First-principles data

1. monoclinic HfZrCl8 in No. 3: GLLB-SC calculated smallest direct gap 6.061 eV
2. hexagonal Hf9V4Si in No. 194: GGA-PBE net moment 0.00 μB/atom
3. rhombohedral InSbSe2Te in No. 160: PBE+D3(BJ) density 6.304 g/cm³, mean distance to the nearest neighbour 2.853 Å, lattice constant a 4.121 Å, lattice constant c 28.05 Å, mean distance from the In site to its 6 nearest neighbours 2.897 Å
4. Hf3S2Se2Te2, two-dimensional crystal, in-plane strain: +0.5%, biaxial: GGA-PBEsol mean distance to the nearest neighbour 2.614 Å, height between the outermost atoms 3.841 Å, shortest distance from Te to its first shell of neighbours 2.867 Å, longest distance from Te to its first shell of neighbours 2.889 Å
5. orthorhombic Zn3Pt3Si2 in No. 47, at 4 GPa: WC density of states within about 0.2 eV of the Fermi level 0.287 states/eV per atom
6. tetragonal Cd2SO in No. 123, +1% (110) biaxial strain: GGA-PBE density of states within about 0.2 eV of the Fermi level 0.014 states/eV per atom, energy relative to the unstrained cell 1.348 meV/atom, mean in-plane stress, positive in tension 1.335 GPa
7. cubic C in No. 227, +3.6% biaxial strain in (001), no Poisson relaxation: GGA-PBEsol calculated smallest direct gap 4.788 eV; vs expt.: unstrained C (Fd-3m): smallest direct gap = 7.3 eV (ultraviolet reflectance with Kramers-Kronig analysis)
8. 2H-AlN, uniaxial strain ε = +2% along [11-20]: PET-MAD-S 1.6 (machine-learned potential) (remark: without LO-TO splitting) top optical phonon 729 cm-1; vs expt.: AlN (F-43m): highest zone-centre phonon = 646 cm⁻¹ (film, infrared spectroscopic ellipsometry)
9. hexagonal NbTiSi2 in No. 187: PET-MAD-S 1.6 (machine-learned potential) elastic constant C11 130.7 GPa, elastic constant C12 140.2 GPa, elastic constant C13 132.2 GPa, elastic constant C33 317.8 GPa, elastic constant C44 145.0 GPa
10. rhombohedral SnSi3Ge4 in No. 160, -1.5% (0001) biaxial strain: DFT-LDA volume 22.4 Å³/atom
11. orthorhombic K2Te3 in No. 62, +1.5% (001) biaxial strain: HSE (remark: doubtful: the k-points may have missed a band edge, or a crossing of bands) calculated band gap 1.44 eV
12. zinc-blende InP in No. 216, [110]–[001] shear strain: +1.2%: r²SCAN lowest optical phonon at the zone centre (negative if imaginary) 294.7 cm⁻¹
13. cubic Tl3SbCl6 in No. 225, at 3 GPa: rSCAN calculated band gap 0.72 eV
14. Cs2InTlH6 in Fm-3m: GGA-PBEsol volume 17.7 Å³/atom
15. fcc Ni: GGA-PBEsol lattice constant a 3.465 Å; vs expt.: a = 3.52 Å (fcc, 298 K)
16. tetragonal AgIn in No. 123, +1% (110) biaxial strain: r²SCAN lattice constant a 3.086 Å, lattice constant c 4.337 Å, density 8.956 g/cm³, mean distance to the nearest neighbour 3.061 Å, shortest distance from In to its first shell of neighbours 3.061 Å, longest distance from In to its first shell of neighbours 3.092 Å
17. orthorhombic BaCd2S3 in No. 65, at 2 GPa: MACE-MPA-0 (machine-learned potential) volume 27.0 Å³/atom
18. hexagonal FeNbAs2Cl2 in No. 187, +2% (0001) biaxial strain: GGA-PBE density of states within about 0.2 eV of the Fermi level 0.568 states/eV per atom, spin polarisation near the Fermi level 24.70 %, largest spin moment on one atom 0.534 μB
19. orthorhombic CuAuSn8 in No. 21: GGA-PBEsol (remark: doubtful: the k-mesh, or the interpolation on it, may be too coarse) lattice constant a 6.436 Å, lattice constant b 11.61 Å, lattice constant c 6.452 Å
20. Na6SbBi in P-6m2, +1% uniaxial strain along [1-100], other dimensions held: PET-MAD-S 1.6 (machine-learned potential) lowest optical phonon at the zone centre (negative if imaginary) 35.36 cm⁻¹
21. NiO, sheet, -1.6% uniaxial strain in its plane, at right angles to a shortest lattice vector: GGA-PBE work function 4.89 eV
22. Bi2Se3, two-dimensional crystal: GGA-PBEsol ionization energy 5.95 eV
23. rhombohedral PdCoOSe in No. 160: GGA-PBEsol energy of formation -0.34 eV/atom
24. B1 ZnTe: GGA-PBE density 6.669 g/cm³, mean distance to the nearest neighbour 2.886 Å, lattice constant a 5.771 Å, shortest distance from Zn to another atom 2.886 Å; vs expt.: ZnTe (F-43m): density = 5.72 g/cm³